Calculated properties

MgZnIn4O8 (R3m) was studied in r2SCAN meta-GGA, where its formation energy equals -1.94 eV per atom.
AgInTeS (I212121) was studied in DFT-LDA (remark: doubtful: it includes the strain energy of another functional's geometry), where its formation energy equals -0.30 eV per atom.
Within HSE06 hybrid DFT, Ti2Ta2NbRu5 (P4/mmm) (remark: doubtful: it includes the strain energy of another functional's geometry) is found to have a formation energy of -0.70 eV per atom.
Within GGA-PBEsol, Y6Ag4AlGa (I4/mmm) is found to have a formation energy of -0.42 eV per atom.
Within rev-vdW-DF2, a freestanding sheet of TiMoS4 (Cm) (1-layer) is found to have a formation energy of -1.08 eV per atom.
LaIrSn3 (I4mm) was studied in r2SCAN meta-GGA, where its formation energy equals -0.63 eV per atom.
ScNiC2 (P4/nmm) was studied in r2SCAN+rVV10, where its formation energy equals -0.44 eV per atom.
beta-Si3N4 was studied in MACE-MPA-0 (machine-learned potential), where its formation energy equals -1.17 eV per atom. In experiments on Si3N4 (P63/m), the formation enthalpy is -828 kJ/mol, or -1.226 eV/atom (powder, 298.15 K, fluorine combustion calorimetry).
BaCu3In (I4mm) was studied in GGA-PBEsol, where its formation energy equals -0.01 eV per atom.
Within GGA-PBEsol, Ti6V2FePt3N3 (C2/m) (remark: doubtful: it relaxed to a cell whose proportions differ from the given one's by over 8%) is found to have a formation energy of -1.14 eV per atom.
Ga2Ge2O7 (C2/m) was studied in SevenNet-0 (machine-learned potential), where its formation energy equals -1.72 eV per atom.
Within PET-MAD-S 1.6 (machine-learned potential), Cs2TlSb (P21/m) is found to have a formation energy of -0.48 eV per atom.
Within WC, HfZrIr6B (F-43m) (remark: doubtful: it includes the strain energy of another functional's geometry) is found to have a formation energy of -0.84 eV per atom.
Ba2C2Cl (C2/c) was studied in SCAN (remark: doubtful: it includes the strain energy of another functional's geometry), where its formation energy equals -1.02 eV per atom.
Within GGA-PBEsol, PdPt3O2Cl4 (C2/m) is found to have a formation energy of -0.35 eV per atom.
V12GeAs3 (Fm-3) was studied in PET-OMat-S (machine-learned potential), where its formation energy equals -0.41 eV per atom.
Within GGA-PBEsol, In2PAs (Cm) is found to have a formation energy of -0.20 eV per atom.
La3Ni4Si2 (C2/m) was studied in r2SCAN+rVV10, where its formation energy equals -0.58 eV per atom.
Hf3Zr5N8 (P3m1) was studied in BEEF-vdW (remark: doubtful: it includes the strain energy of another functional's geometry), where its formation energy equals -1.65 eV per atom.
Within r2SCAN meta-GGA, CsRbMgI4 (I4mm) is found to have a formation energy of -1.65 eV per atom.
MgIn8 (I4/mmm) was studied in PET-OMAD-S (machine-learned potential) (remark: doubtful: it relaxed to a cell whose proportions differ from the given one's by over 8%), where its formation energy equals -0.02 eV per atom.
Within MACE-MPA-0 (machine-learned potential), Zr2CoPt (Pmc21) is found to have a formation energy of -0.68 eV per atom.
Within r2SCAN meta-GGA, SnHg3Mg4S6Te2 (I4mm) is found to have a formation energy of -0.76 eV per atom.
HfNb2Te6 (C2/m) was studied in SOGGA (remark: doubtful: it includes the strain energy of another functional's geometry), where its formation energy equals -0.54 eV per atom.